Calculated properties

[vdW-DF-cx] HfPtS2Se2 in Cm (remark: doubtful: the cells may differ in a second way, such as a distortion that only some of them made, so their differences needn't come from the stated change): calculated direct gap E_g,dir = 0.992 eV
[HISS] Pb3ZnSe4 in P4/mmm: calculated direct gap E_g,dir = 0.681 eV, harmonic average of the effective mass of holes over crystal directions = 0.125 mₑ
[WC] cesium carbide (CsC) in P-62m: calculated direct gap E_g,dir = 2.937 eV
[TPSS] RbCsHCl in R3m, +1.6% equibiaxial strain in (0001), other strain components zero: calculated direct gap E_g,dir = 3.988 eV
[r²SCAN] strontium lead oxide (Sr3PbO4) in Amm2, +4.5% equibiaxial strain in (100), other strain components zero: calculated direct gap E_g,dir = 2.546 eV
[HSE] FeAsTe in P2_1/c: calculated direct gap E_g,dir = 1.665 eV
[LDA (VWN)] AlGa2BN4 in P-42m, (001)-plane biaxial strain: +1.5%: calculated direct gap E_g,dir = 2.903 eV
[GLLB-SC] PbCdS2 in P3m1: calculated direct gap E_g,dir = 2.526 eV
[HSE] sodium lutetium oxide (NaLuO2) in P6_3/mmc, uniaxial ε_[1-100] = +2%, ε_⊥ = 0: calculated direct gap E_g,dir = 5.143 eV
[HISS] BaNa2SiTe4 in I-42m, in the unit cell of Na2BaSiSe4: calculated direct gap E_g,dir = 1.686 eV
[sX-LDA] rubidium yttrium telluride (RbYTe2) in P-3m1: calculated direct gap E_g,dir = 2.081 eV
[r2SCAN+SOC] ordered Mg0.25Hg0.75Se0.25Te0.75 in R3m, in the unit cell of CdHg3SeTe3 (remark: doubtful: the gap is so narrow that the bands may be crossed or inverted): calculated direct gap E_g,dir = 0.083 eV
[HISS] Rb2AsOF5 in I4mm, (110)-plane biaxial strain: +1%: calculated direct gap E_g,dir = 6.517 eV
[B3PW91] ordered Ba0.5Sr0.5Te in P4/mmm, under 3 GPa: calculated direct gap E_g,dir = 2.613 eV
[LDA (VWN)] CdI2-type SiS2 in P-3m1, +3.6% shear strain between [11-20] and [0001]: calculated direct gap E_g,dir = 1.786 eV
[PBEsol+D3(BJ)] NaK2H2F in Cm, (001)-plane biaxial strain: +2.4%: calculated direct gap E_g,dir = 3.198 eV
[HSE] ordered Mg0.25Cd0.5Hg0.25Te in Pm: calculated direct gap E_g,dir = 1.279 eV
[revPBE0] ordered ZnS0.2Te0.8 in Imm2: calculated direct gap E_g,dir = 2.652 eV
[DFT-LDA] rocksalt baria, (001)-plane biaxial strain: +1.2%: calculated direct gap E_g,dir = 1.665 eV [measured: unstrained BaO (NaCl type, Fm-3m): smallest direct gap = 3.98 eV (single crystal, 2 K, direct gap at X point)]
[HSE] cristobalite-type PNO in I2_12_12_1, (010)-plane biaxial strain: -2%: calculated direct gap E_g,dir = 7.213 eV
[DFT-LDA] bismuth oxysulphide in P-3m1: calculated direct gap E_g,dir = 1.924 eV
[optPBE-vdW] Si2STeSe2 in Cm: calculated direct gap E_g,dir = 1.508 eV
[r²SCAN] cubic aluminium arsenide, shear strain of +1.5% between the [001] and [110] directions: calculated direct gap E_g,dir = 2.558 eV [measured: unstrained AlAs (F-43m): smallest direct gap = 3.0 eV (approximate)]
[r2SCAN0] Hg3S2Se in P31m: calculated direct gap E_g,dir = 1.038 eV
[BEEF-vdW] CdPbSSe in P6_3mc, in the unit cell of HgCdSSe: calculated direct gap E_g,dir = 1.553 eV
[evGW0@r2SCAN] ordered Mg0.25Cd0.75Te in P3m1, in the unit cell of MgZn3Te4: calculated direct gap E_g,dir = 2.702 eV
[HSE] ordered Mg0.75Hg0.25S in Cmmm: calculated direct gap E_g,dir = 1.137 eV
[HSE] Ag2AlBS4 in I-4, +0.75% biaxial strain in the (001) plane: calculated direct gap E_g,dir = 3.399 eV
[DFT-LDA] half-Heusler SnPtZr, +3% [001] uniaxial strain: calculated direct gap E_g,dir = 1.471 eV
[GGA-PBEsol] ordered In0.5Al0.5P0.5As0.5 in R3m: calculated direct gap E_g,dir = 1.125 eV
[DD-r2SCANH] chalcopyrite MgSiP2 in I-42d, +2% uniaxial strain along [110], other dimensions held: calculated direct gap E_g,dir = 2.220 eV [measured: unstrained MgSiP2 (chalcopyrite, I-42d): band gap = 2.34 eV (UV-vis-NIR transmittance)]
[HSE] ordered Mg0.75Zn0.25S0.75Te0.25 in R3m, in the unit cell of Cd3ZnS3Te: calculated direct gap E_g,dir = 2.660 eV